{"compound": "orthorhombic Li6ZnGa2 intermetallic", "space_group": "Cmcm, orthorhombic", "method": "DFT-r2SCAN", "magnetic moment [μB/atom]": 0.00}
{"compound": "hexagonal VGe2 (vanadium digermanide)", "space_group": "P6222, hexagonal", "method": "DFT-r2SCAN", "shear modulus [GPa]": 114, "Young's modulus [GPa]": 271}
{"compound": "L12 Mn3Sb", "space_group": "Pm-3m, cubic", "method": "DFT-r2SCAN", "energy of the cheapest swap of two unlike atoms [eV]": 1.68}
{"compound": "monoclinic BaWO4 (barium tungstate)", "space_group": "P21/c, monoclinic", "method": "DFT-r2SCAN", "electronic permittivity by r2SCAN": 3.98}
{"compound": "rhombohedral Rh3TlSnS2 (rhodium thallium tin sulfide)", "space_group": "R-3m, rhombohedral", "method": "r²SCAN+rVV10", "bulk modulus [GPa]": 117}
{"compound": "orthorhombic Ca2Au3Ga5 intermetallic", "space_group": "Ibam, orthorhombic", "system": "(120) surface plane", "method": "DFT-r2SCAN", "work function [eV]": 3.99}
{"compound": "β1-NiZn", "space_group": "P4/mmm", "method": "DFT-r2SCAN", "formation energy [eV/atom]": -0.25}
{"compound": "hexagonal F1 Ge9 Pd18", "space_group": "P-6, hexagonal", "system": "no spin", "method": "DFT-r2SCAN", "density [g/cm³]": 10.24, "cohesive energy [eV/atom]": 4.45, "states at Fermi level [per eV per atom]": 0.305}
{"compound": "tetragonal cerium dicarbide", "method": "DFT-r2SCAN", "largest atomic moment [μB]": 0.73, "magnetisation [T]": 0.00, "size of the spin polarisation at Fermi level [%]": 0.00, "lead of parallel spins over the best other order [meV per magnetic atom]": -9, "experiment": "ordered moment = 1.74 μB (for Ce, 5 K, neutron powder diffraction)"}
{"compound": "Sr2CoTeO6", "space_group": "P21/c", "method": "DFT-r2SCAN", "volume [Å³/atom]": 12.6}
{"compound": "wurtz-kesterite Li2ZnSnS4", "method": "DFT-HSE06", "magnetic moment [μB/atom]": 0.00}
{"compound": "Gd3N2Se", "space_group": "P-3m1", "method": "DFT-r2SCAN", "volume [Å³/atom]": 18.1}
{"compound": "triclinic Na4MnO4 (sodium manganese oxide)", "space_group": "P-1, triclinic", "method": "r²SCAN+U", "density [g/cm³]": 2.93, "energy above competing phases [meV/atom]": 27}
{"compound": "tetragonal Be1 N4 Si2 Zn1", "space_group": "I-4, tetragonal", "method": "DFT-HSE06", "formation energy [eV/atom]": -1.04}
{"compound": "monoclinic Sr5CaO6 (strontium calcium oxide)", "space_group": "C2/m, monoclinic", "method": "DFT-r2SCAN", "magnetic moment [μB/atom]": 0.00}
{"compound": "tetragonal Tl2CdSnTe4 (thallium cadmium tin telluride)", "space_group": "I-42m, tetragonal", "method": "DFT-HSE06", "formation energy [eV/atom]": -0.39}
{"compound": "tetragonal Cu16MgCd7O32 (copper magnesium cadmium oxide)", "space_group": "I-4, tetragonal", "method": "r²SCAN+U", "volume [Å³/atom]": 10.5}
{"compound": "hexagonal TaN (tantalum nitride)", "space_group": "P-62m, hexagonal", "system": "(10-11) surface plane", "method": "DFT-r2SCAN", "adsorption energy of H by r2SCAN [eV]": -1.02}
{"compound": "La2TaN3", "space_group": "Immm", "method": "DFT-r2SCAN", "magnetic moment [μB/atom]": 0.00}
{"compound": "matlockite (PbClF)", "space_group": "P4/nmm", "method": "r²SCAN+rVV10", "density [g/cm³]": 7.24, "energy above competing phases [meV/atom]": -47, "cohesive energy [eV/atom]": 3.86, "experiment": "density = 7.12 g/cm³ (matlockite, measured specific gravity)"}
{"compound": "orthorhombic BaMg2S3 (barium magnesium sulfide)", "space_group": "Immm, orthorhombic", "method": "r²SCAN+rVV10", "volume [Å³/atom]": 22.8}
{"compound": "V4Ge2C", "space_group": "Pmma", "method": "DFT-r2SCAN", "magnetic moment [μB/atom]": 0.00}
{"compound": "orthorhombic MnNi5 intermetallic", "space_group": "Cmmm, orthorhombic", "system": "(131) surface plane", "method": "DFT-r2SCAN", "remark": "on (131), next to Mn and Ni", "energy of H2O's fragments side by side in r2SCAN [eV]": -1.26}
{"compound": "orthorhombic HfTi3N2 (hafnium titanium nitride)", "space_group": "Amm2, orthorhombic", "method": "DFT-PBEsol", "bulk modulus [GPa]": 213}
{"compound": "hexagonal Ti2AlO (titanium aluminum oxide)", "space_group": "P63/mmc, hexagonal", "system": "(10-11) surface plane", "method": "DFT-r2SCAN", "surface energy [J/m2]": 1.70}
{"compound": "Cu2CdSnSeS3", "space_group": "Cm", "system": "neutral S vacancy", "method": "DFT-r2SCAN", "change of the net moment by a vacancy [μB]": 0.00}
{"compound": "hexagonal Ge1 Hf2 P1", "space_group": "P63/mmc, hexagonal", "method": "DFT-r2SCAN", "density [g/cm³]": 10.03, "energy above competing phases [meV/atom]": 22, "cohesive energy [eV/atom]": 6.04, "states at Fermi level [per eV per atom]": 0.54}
{"compound": "triclinic Bi11In20RuSe48 (bismuth indium ruthenium selenide)", "space_group": "P1, triclinic", "method": "r²SCAN+rVV10", "volume [Å³/atom]": 28.4}
{"compound": "AlB2", "space_group": "P6/mmm", "method": "DFT-r2SCAN", "shear modulus [GPa]": 126, "Young's modulus [GPa]": 311, "experiment": "Young's modulus = 500 GPa (platelet)"}
{"compound": "monoclinic O4 S1 Te1", "space_group": "Cc, monoclinic", "method": "DFT-r2SCAN", "volume [Å³/atom]": 15.1}
{"compound": "monoclinic Ba2Sb3 (barium antimonide)", "space_group": "P21/c, monoclinic", "method": "DD-r²SCANH with spin-orbit coupling", "excess of the least direct gap over the band gap by DD-r2SCANH [eV]": 0.19}
{"compound": "orthorhombic KCuZrSe3 (potassium copper zirconium selenide)", "space_group": "Cmcm, orthorhombic", "method": "DFT-HSE06", "computed least direct gap [eV]": 1.01, "computed band gap with spin-orbit coupling [eV]": 0.96, "experiment": "band gap = 0.9 eV (powder, diffuse reflectance)"}